Calculated properties

Li2AgIn [F-43m]; LAK (remark: doubtful: it includes the strain energy of another functional's geometry); formation energy per atom -0.2 eV per atom
Al7P2As3Bi2 [R3m, no. 160], under biaxial strain of +0.8% in the (0001) plane; SG4; atomic volume 24 Å^3/atom
W2HfS5Te [Cm, no. 8]; r2SCAN+rVV10 (remark: doubtful); effective mass of electrons 2.03 m_0
Hf2Co [I4/mcm, no. 140]; rMS-RPBEl; formation energy per atom -0.3 eV per atom
quartz-type germanium(IV) oxide, [1-100] axis strained uniaxially by +1.5%; HSE06; lattice parameter a 5.119 Å; c-axis length 5.680 Å; density ρ 4.084 g/cm^3; mean nearest-neighbor separation 1.736 Å; distance from germanium to the closest atom in its first coordination shell 1.735 Å; distance from germanium to the furthest atom in its first coordination sphere 1.742 Å; vs lab value: unstrained GeO2 (hexagonal, α-quartz type, P3121): density 4.228 g/cm³; unstrained GeO2 (low-quartz structure, hexagonal, P3121): a = 4.97, c = 5.65 Å
TiVGe [I4/mmm, no. 139]; WC; density of states within about 0.2 eV of the Fermi energy 0.583 states/eV per atom
tetragonal TiRh, under biaxial strain of -2% in the (001) plane; r2SCAN; atomic volume 14 Å^3/atom; vs lab value: unstrained TiRh (P4/mmm): volume 14.95 Å³/atom (diffraction)
ZnAl2HfN4 [I-42m]; PET-MAD-S 1.6 (machine-learned potential); minimum optical phonon frequency ω_min at the Γ point (imaginary modes negative) 177.7 cm⁻¹
SrNiGa6 [P4/mmm, no. 123]; r2SCAN; minimum optical phonon frequency ω_min at the Γ point (imaginary modes negative) 66.33 cm⁻¹
Al2NP [Cm, no. 8]; PBEsol; atomic volume 15 Å^3/atom
In3AlAs2Sb2 [P-4m2, no. 115]; CAM-B3LYP; calculated direct band gap 2.885 eV
Ni3Pt4Cu [P4/mmm, no. 123], pressurized to 2.5 GPa; PBEsol; lattice parameter a 2.688 Å; c-axis length 14.20 Å; density ρ 16.51 g/cm^3; mean nearest-neighbor separation 2.593 Å; distance from nickel to the closest atom in its first coordination shell 2.583 Å; distance from nickel to the furthest atom in its first coordination sphere 2.688 Å
KWOsO6 [P312, no. 149]; SCAN; atomic volume 15 Å^3/atom
UPtGa [P-62m, no. 189]; HSE06; magnetic moment per atom 0.7 Bohr magnetons per atom; vs lab value: saturation moment per atom 0.4 μB (Fe2P type, polycrystal, 4.2 K, spontaneous moment)
Pd6SiSb [P4/mmm, no. 123], in the unit cell of Ni6SiSb; PBEsol; density of states within about 0.2 eV of the Fermi energy 0.249 states/eV per atom
IrCo2Cu2Al [Imm2], at 6 GPa; HSE06; magnetic moment per atom 0.8 Bohr magnetons per atom
LuScGe2O7 [C2]; HSEsol; calculated direct band gap 5.759 eV; hole eff. mass (directional harmonic avg.) 2.011 m_0
TiPtPb [F-43m, no. 216]; PBEsol; G_VRH 46.39 GPa; Hill-averaged Young's modulus 125.0 GPa; elastic constant C11 189.2 GPa; elastic constant C12 110.2 GPa; elastic constant C44 51.65 GPa; polycrystalline Poisson's ratio ν (Hill average) 0.347
TaTiW2Mo2 [I4/mmm, no. 139]; LDA; calculated energy gap 0.0 eV
LuAg5 [C2/m, no. 12]; HSE06; K_0 80 GPa
MoFeIr2 [P4/mmm, no. 123], [001] axis strained uniaxially by +2.4%; optB86b-vdW; atomic volume 14 Å^3/atom
LiZn2AlSe4 [I-4, no. 82]; PBEsol; atomic volume 22 Å^3/atom
Nb4GaC2P [P-6m2, no. 187], pressurized to 4.5 GPa; LDA; power reflection coefficient at 589 nm 51.12 %; refractive index at a wavelength of 589 nm 3.841; extinction coefficient k at 589 nm 2.828; refractive index at a wavelength of 193 nm 2.190; extinction coefficient k at 193 nm 2.572
VCo3B2 [P6/mmm]; WC; density of states within about 0.2 eV of the Fermi energy 0.808 states/eV per atom